r2SCAN0 predicts that Fe2Mo3O8 [P63mc] has a spin moment at the Fe site of 3.49 μB and a spin moment at the Mo site of 0.01 μB. As measured, it has an ordered moment of 4.61 μB (hexagonal polar, for Fe, 1.7 K, neutron powder diffraction). revPBE+D3 gives L10 FePt a spin moment at the Fe site of 2.94 μB and a spin moment at the Pt site of 0.00 μB. Experimentally, it has an ordered moment of 2.8 μB (for Fe, by neutron diffraction, on a bulk sample). AM05 gives spinel CdFe2O4 [Fd-3m] a spin moment at the Fe site of 3.50 μB. DFT-PBE gives brownmillerite Ca2Fe2O5 a spin moment at the Fe site of 3.49 μB. In experiments on it, the ordered moment is 4.5 μB (for Fe, 4.2 K). revPBE+D3 gives Fe2 Ga1 Mn1 [Fm-3m] a spin moment at the Fe site of 0.00 μB and a spin moment at the Mn site of 2.24 μB. vdW-DF2 gives Fe2MnSi [Fm-3m] a spin moment at the Fe site of 0.65 μB and a spin moment at the Mn site of 2.47 μB. As measured, it has an ordered moment of 2.3 μB (L2_1 full Heusler, for Mn, neutron diffraction). revTPSS predicts that gupeiite (Fe3Si) has a spin moment at the Fe site of 2.51 μB. Experiment gives Fe3Si (Fm-3m) an ordered moment of 2.15 μB (Cu2MnAl type, for Fe, Fe II site). HSEsol gives yttrium iron garnet (Y3Fe5O12) a spin moment at the Fe site of 3.99 μB. Measurements on it find an ordered moment of 3.75 μB (garnet, for Fe, octahedral (a) site, polarized neutron diffraction). rev-vdW-DF2 gives chalcopyrite AgFeSe2 [I-42d] a spin moment at the Fe site of 3.02 μB. optB88-vdW gives calcite-type FeBO3 a spin moment at the Fe site of 3.69 μB. In experiments on FeBO3 (R-3c), the ordered moment is 4.7 μB (for Fe, 77 K). PBE+U predicts that ordered scheelite-type Bi3FeMo2O12 has a spin moment at the Fe site of 3.76 μB. DFT-PBEsol gives Fe4 O5 [Cmcm] a spin moment at the Fe site of 3.33 μB and a spin moment at the O site of 0.15 μB. revTPSS gives As2 Fe2 Sr1 [I4/mmm] a spin moment at the Fe site of 2.08 μB. In experiments on it, the ordered moment is 0.94 μB (for Fe). DFT-PBEsol gives B1 Fe2 O12 P3 [P63/m] a spin moment at the Fe site of 3.73 μB. RPBE predicts that schafarzikite (FeSb2O4) has a spin moment at the Fe site of 3.38 μB. Measurements on FeSb2O4 (P42/mbc) find an ordered moment of 3.8 μB (for Fe, 4.2 K, neutron powder diffraction). PBE+U gives Fe1 Mo2 O8 Rb1 [P-3m1] a spin moment at the Fe site of 3.97 μB. Experimentally, Fe1 Mo2 O8 Rb1 (P-3) has an ordered moment of 3.9 μB (for Fe, 2 K, neutron diffraction).